DFT results

Ge2 S1 Se1 (P21/m), ultrathin sheet, 4 layers | DFT (LDA) | ionization potential: 5.02 eV [experiment: Ge2 S1 Se1 (alloy, Pnma): ionisation energy 5.6 eV (XPS)]
SnGeBr2I2 (P2/m), sheet, 2 layers | HSE06@PBE | ionization potential: 6.35 eV
As1 Br1 Cu2 (P3m1), (11-20) face, 5.3 Å film | RPBE | ionization potential: 4.23 eV
Mg2ZnO3 (P-3m1), (11-20) surface, 4.5 Å film | PBE+D3 | ionization potential: 4.17 eV